PBEsol gives USi₃ (Pm-3m, #221) ((001) in-plane biaxial strain of +1%) a lowest optical phonon at the zone centre (negative if imaginary) of 180.5 cm⁻¹.
GW (G0W0@HSE06) gives SrCF (C2/m, #12) ((001) in-plane biaxial strain of -3%) a computed band gap of 6.78 eV.
r2SCAN+D3(BJ) predicts that C₁₀H₂₄Cu₂N₄O₈ (P-1, #2) (8 GPa) (remark: not the ground state) has a lattice constant a of 5.601 Å, a lattice constant c of 7.550 Å, a density of 2.345 g/cm³, a mean distance to the nearest neighbour of 1.174 Å, a shortest distance from O to its first shell of neighbours of 1.223 Å and a longest distance from O to its first shell of neighbours of 1.409 Å.
PBEsol predicts that CoAu₂CuBi₂ (C2/m, #12) has a formation energy of 0.10 eV/atom.
r2SCAN+D4 gives C₃H₅N₃O₈ (Cmc2₁, #36) (2 GPa) (remark: doubtful) an electron effective mass of 6.38 m_e.
As measured, unstrained CuInTe2 (chalcopyrite, I-42d) has a density of 6 g/cm³. r2SCAN predicts that CuInTe₂ (Pmn2₁, #31) ((001) in-plane biaxial strain of +1.5%) has a lattice constant a of 4.492 Å, a lattice constant b of 9.004 Å, a lattice constant c of 6.095 Å, a density of 5.840 g/cm³, a mean distance to the nearest neighbour of 2.647 Å and a shortest distance from Cu to its first shell of neighbours of 2.587 Å.
r2SCAN gives zeta′-Au₅Sn ((11-20) in-plane biaxial strain of -1.5%) a strain normal to the (11-20) plane of 2.260 %.
PBEsol gives SrMnF₆ (P312, #149) (same cell size and shape as CaMnF₆) (remark: doubtful: the differences between the cells may be largely numerical noise or rounding) an orbital moment of the most magnetic element of -0.024 μB.
As measured, C20H16 (P-1) at ambient pressure has a volume of 9.36 Å³/atom (143 K, diffraction). HSE06+D3 predicts that C₂₀H₁₆ (P-1, #2) (3 GPa) has a volume of 7.9 Å³/atom.
PBEsol gives Rh₄Fe (R-3m, #166) (remark: doubtful) a density of states within about 0.2 eV of the Fermi level of 1.286 states/eV per atom.
SevenNet-0 (machine-learned potential) gives Zr₄FeCu₃ (P4/mmm, #123) (remark: doubtful: it relaxed to a cell whose proportions differ from the given one's by over 8%) a volume of 17.1 Å³/atom.
r2SCAN+rVV10 predicts that C₄Br₂F₆Te (C2/c, #15) (4.5 GPa) has a volume of 14.5 Å³/atom.
PBEsol predicts that SbAl₄PAs₄ (Imm2, #44) has a lowest optical phonon at the zone centre (negative if imaginary) of -36.63 cm⁻¹.
PBEsol gives MgScZn (P4/nmm, #129) a volume of 19.4 Å³/atom.
HSE06 predicts that PbNiC2O6 (R-3m) (at 5 GPa) has a hole mass (harmonic mean over directions) of 1.556 m_e and a largest spin moment on one atom of 1.766 μB.
r2SCANh gives cubic CaSiO3 perovskite (Pm-3m) (-2.25% biaxial strain in the (001) plane) a computed smallest direct gap of 7.321 eV, an energy relative to the unstrained cell of 13.68 meV/atom and a mean in-plane stress, positive in tension of -10.75 GPa.
SevenNet-l3i5 (machine-learned potential) predicts that PbSnZn₂Se₄ (R3m, #160) (remark: doubtful: this method may have relaxed the cell to another structure than the given one) has a formation energy of -0.45 eV/atom.
PET-MAD-S 1.6 (machine-learned potential) gives Ag₂CuAsSe₄ (Aem2, #39) a volume of 24.3 Å³/atom.
r2SCAN gives PbHgSe₂ (P-3m1, #164) a density of 8.733 g/cm³, a mean distance to the nearest neighbour of 2.956 Å, a lattice constant a of 4.190 Å, a lattice constant c of 7.075 Å and a shortest distance from Pb to another atom of 3.085 Å.
PET-OMat-S (machine-learned potential) gives Ba₅Hg (C2/m, #12) a formation energy of -0.16 eV/atom.
HSE06 gives GaAl4P2As3 (R3m) (+3.6% shear strain between [11-20] and [0001]) a mean distance to the nearest neighbour of 2.400 Å, a shortest distance from P to its first shell of neighbours of 2.369 Å and a longest distance from P to its first shell of neighbours of 2.412 Å.
r2SCAN+D3(BJ) gives C14H12N2S4 (P-1) a lowest optical phonon at the zone centre (negative if imaginary) of 55.40 cm⁻¹.
r2SCAN predicts that Ag₂CaSiS₄ (Pmn2₁, #31) (+3% equibiaxial strain in (001), other strain components zero) has a mean distance to the nearest neighbour of 2.336 Å, a shortest distance from S to its first shell of neighbours of 2.144 Å and a longest distance from S to its first shell of neighbours of 2.165 Å.
In the lab, Ca3WO6 (P21/c) shows a = 5.54, b = 5.79 Å (powder XRD, on the paper's own axes). r2SCAN predicts that Ca₃WO₆ (P2₁/c, #14) (+1.2% axial strain in the [100] direction) has a lattice constant a of 5.611 Å, a lattice constant b of 5.810 Å, a lattice constant c of 9.741 Å, a density of 5.100 g/cm³, a mean distance to the nearest neighbour of 2.049 Å and a shortest distance from W to its first shell of neighbours of 1.925 Å.
PET-OMat-S (machine-learned potential) predicts that PbZn₅Se₄Te₂ (P3m1, #156) (remark: without LO-TO splitting) has a highest zone-center phonon of 211 cm-1.
PBEsol+D3(BJ) gives CaBeAsH (P3m1, #156) (same cell size and shape as CaBePH) an electron effective mass of 0.68 m_e.
HSE12 predicts that Mg₃Pd₄Ga₂ (P-3m1, #164) ((0001) in-plane biaxial strain of +1.2%) has a volume of 15.8 Å³/atom.
LDA predicts that Ca₂MnO₃ (Immm, #71) (+3.6% axial strain in the [010] direction) has an electron effective mass of 1.53 m_e.
r2SCAN predicts that ZrO2 (Pca21) (+1.5% biaxial strain in the (010) plane) (remark: doubtful) has an electron effective mass of 1.30 m_e.
PBEsol gives GaAlBP3 (Cm) a lowest optical phonon at the zone centre (negative if imaginary) of 116.0 cm⁻¹.
WC predicts that YRu (Pm-3m, #221) (-1.5% axial strain in the [111] direction) has a computed band gap of 0.00 eV.
rev-vdW-DF2 predicts that HfSSe (C2/m, #12) (3 GPa) has a volume of 21.8 Å³/atom.